Computed values

AlAs₂In₃P₂ in Cmm2 by HISS+SOC => V/N 25.1 Å3/atom
CuIrW₂ in I4/mmm by MS-B86bl => V/N 14.3 Å3/atom
IrScTi in P6̄2m by r²SCAN+SOC => V/N 18.1 Å3/atom
Mg₂SSe in R3̄m, biaxially strained by +0.5% in the (0001) plane by DFT (PBEsol) => V/N 18.9 Å3/atom
Pb4SnTe5 in R-3m by rev-vdW-DF2 => V/N 35.4 Å3/atom
SSeTe₂Zn₄ in R3m by Stillinger-Weber (force field) => V/N 24.9 Å3/atom
sodium metagallate in I4̄2d by r2SCAN meta-GGA => V/N 12.9 Å3/atom; vs experimental value: NaGaO2 (Pna21): volume 13.12 Å³/atom (diffraction)
Cs2RbRhF6 in R-3 by SCAN+rVV10 (remark: doubtful) => V/N 19.2 Å3/atom
BiIn₂N₆Sc₃ in P3m1 by HSEsol => V/N 12.3 Å3/atom
La₄S₂SeTe₃ in Pm by PET-OMat-S+D3(BJ) (machine-learned potential) => V/N 33.1 Å3/atom
CaO₃Zn₂ in Immm by PBEsol+D3 => V/N 11.2 Å3/atom
CaF2 in Fm-3m, +1% uniaxial strain along [110] by r2SCAN meta-GGA => V/N 13.5 Å3/atom; vs experimental value: unstrained CaF2 (Fm-3m): volume 13.59 Å³/atom (298 K, diffraction)
GePb₂SSe₂ in Imm2 by mBEEF => V/N 26.7 Å3/atom
dimercury difluoride in I4/mmm by r²SCAN+D3(BJ) => V/N 18.1 Å3/atom; vs experimental value: volume 18.25 Å³/atom (diffraction)
Al₂CdCo₃ in P4/mmm by PET-OMat-S (machine-learned potential) => V/N 12.8 Å3/atom
2H-aluminum monophosphide, biaxially strained by +1% in the (0001) plane by r2SCAN meta-GGA => V/N 20.8 Å3/atom
Ga₄In₂PSb₅ in P3m1 by WC => V/N 29.4 Å3/atom
AuLaO₂ in R3̄m, biaxially strained by +1% in the (0001) plane by BLYP => V/N 21.1 Å3/atom
Zn4SeTe3 in P3m1 by Stillinger-Weber (force field) => V/N 26.9 Å3/atom
CaNiRhSi₂ in I4̄m2 by vdW-DF3-opt2 => V/N 15.8 Å3/atom
2H-MoTe2 in P63/mmc, -1% uniaxial strain along [0001] by r²SCAN+rVV10 => V/N 25.5 Å3/atom; vs experimental value: unstrained MoTe2 (P63/mmc): volume 24.96 Å³/atom (diffraction)
Al₅Bi₂PSb₂ in R3m by DFT-LDA => V/N 27.5 Å3/atom
AlIn₃P₂Sb₂ in Cmm2 by DFT (PBEsol) => V/N 28.3 Å3/atom
beta-PbO2 in P42/mnm, +1% biaxial strain in the (110) plane by SG4 => V/N 14.4 Å3/atom; vs experimental value: unstrained PbO2 (P42/mnm): volume 13.87 Å³/atom (diffraction)
Cd₂CuGaS₄ in I4̄ by PET-OMAD-S (machine-learned potential) => V/N 21.2 Å3/atom
AgBiSe₃Sr in Cmcm by MACE-MPA-0 (machine-learned potential) => V/N 27.1 Å3/atom
CGe₇ in Pmm2 by optB88-vdW => V/N 21.1 Å3/atom
Al₂InP₃ in P3m1, P = 1 GPa by WC => V/N 21.7 Å3/atom
cubic magnesium dioxide, +3% [001] uniaxial strain by HSE06 hybrid DFT => V/N 9.6 Å3/atom
iron diantimonide in I4/mcm by MS-B86bl => V/N 20.0 Å3/atom; vs experimental value: FeSb2 (Pnnm): volume 20.32 Å³/atom (diffraction)
GaLuSe₂ in Pm by DFT (PBEsol) => V/N 20.6 Å3/atom
Sc3AlGeO8 in Cm by r²SCAN+rVV10 => V/N 11.2 Å3/atom